{"compound": "Ba2Mg3H10", "space_group": "C2/m", "method": "r2SCAN+rVV10", "heat of formation [eV per atom]": -0.49}
{"compound": "kusachiite (bismuth cuprate)", "expt.": "volume 14.96 Å³/atom (30 K, diffraction)", "method": "r2SCAN+U", "cell volume per atom [A^3/atom]": 15.1}
{"compound": "tetragonal In2TeS4", "space_group": "I-4", "method": "r2SCAN+rVV10", "net magnetic moment μ [Bohr magnetons per atom]": 0.00}
{"compound": "In2BiSe", "space_group": "P-3m1", "system": "(10-10) surface", "method": "r2SCAN+rVV10", "surface energy γ [J/m²]": 0.45}
{"compound": "1T-Li2NiO2", "method": "r2SCAN+U", "shear modulus G [GPa]": 83.5, "modulus of elasticity [GPa]": 206}
{"compound": "orthorhombic MnFe4", "space_group": "Fmmm", "system": "(113)-oriented surface", "method": "r2SCAN meta-GGA", "vacuum work function [eV]": 4.31}
{"compound": "hexagonal Ba3CrS5", "space_group": "P6_3/mcm", "method": "r2SCAN meta-GGA", "heat of formation [eV per atom]": -1.86}
{"compound": "rhombohedral CdAlSbSe", "space_group": "R3m", "method": "r2SCAN meta-GGA", "net magnetic moment μ [Bohr magnetons per atom]": 0.00}
{"compound": "tetragonal LiMgSbO4", "space_group": "P4_122", "method": "r2SCAN+rVV10", "net magnetic moment μ [Bohr magnetons per atom]": 0.00}
{"compound": "rock salt gallium monophosphide", "system": "(311)-oriented surface", "expt.": "GaP (zinc-blende, F-43m): surface energy 1.9 J/m² ((110) face)", "method": "r2SCAN meta-GGA", "remark": "perhaps lowered by a distortion", "surface energy γ [J/m²]": 0.17}
{"compound": "triclinic CaZrGeO5", "space_group": "P-1", "method": "HSE06 hybrid DFT", "computed direct gap E_g^dir [eV]": 5.68}
{"compound": "Cu3Nb2O8", "space_group": "P-1", "method": "r2SCAN+U", "K_0 [GPa]": 121}
{"compound": "Be4Te3Se", "space_group": "I-42m", "method": "r2SCAN+rVV10", "calculated density [g/cm3]": 4.92, "signed distance to the hull of all other phases (positive above) [meV/atom]": 22, "E_coh [eV per atom]": 3.78}
{"compound": "LaAuSb2", "space_group": "P4/nmm", "method": "r2SCAN+rVV10", "heat of formation [eV per atom]": -0.87}
{"compound": "orthorhombic MnPt3Cu4", "space_group": "Immm", "system": "double counting: fixed, bands: pbesol, kelvin: 600", "method": "PBEsol+DMFT at 600 K with a fixed double counting", "DMFT magnetic-ion character of the band-edge states (lesser of the two edge values, 0 if there is no gap or a broad band defines it) [%]": 0.00, "DMFT average long-lived local moment per Mn atom [μ_B]": 3.92}
{"compound": "AgInTe2", "space_group": "I-42d", "expt.": "volume 33.02 Å³/atom (diffraction)", "method": "r2SCAN+rVV10", "cell volume per atom [A^3/atom]": 33.4}